First-principles data

Formula; Space group; Functional; Calculated min. direct gap [eV]; measured
Al5GaN6; P31m, no. 157; HSE06@PBE; 5.132; -
boron nitride; F-43m, no. 216; PBE0; 11.32; BN (hexagonal (layered), P63/mmc): smallest direct gap 6.42 eV (film, 300 K, photocurrent excitation spectroscopy)